Calculated properties

Calculations on ZrHfCN [P-6m2, no. 187] (2/2 superlattice) with PET-MAD-S 1.6 (machine-learned potential) yield an E$_f$ of -1.42 eV per atom.
Calculations on a nanosheet of AsSbSe$_2$Te with PBE+D3(BJ) (remark: doubtful) yield a conduction band minimum below the vacuum level of 4.61 eV.
With MACE-MPA-0 (machine-learned potential), we obtain for LaGaO3 [Pm-3m] an E$_f$ of -2.78 eV per atom.
With WC, we obtain for cubic Laves phase Al$_2$Ca a near-Fermi-level density of states (DOS, window half-width ≈ 0.4 eV) of 0.488 states/eV per atom.
Calculations on Mg$_3$P$_2$ [Pn-3m, no. 224] with DFT-PBEsol yield a density of 2.091 g/cm³, an average nearest-neighbour interatomic distance of 2.591 Å, an a of 5.983 Å and an average distance from P to its 6 nearest neighbors of 2.591 Å. In experiments on it, a = 5.92 Å (diffraction). In experiments on Mg3P2 (Ia-3), the density is 2.055 g/cm³.
With DFT (LDA), we obtain for a sheet of GeScSbSe4 (remark: doubtful) a conduction band minimum below the vacuum level of 5.12 eV.
Calculations on SnGeSi4 [Pmma] (2 + 2 superlattice) with GFN1-xTB (tight binding) yield a θ$_D$ from the mean sound velocity of 352.3 K.
With DFT-PBE, we obtain for Mo3Ir [Pm-3n] a theoretical band-gap energy of 0.00 eV. As measured, it has a band gap of 0 eV (a metal, no gap).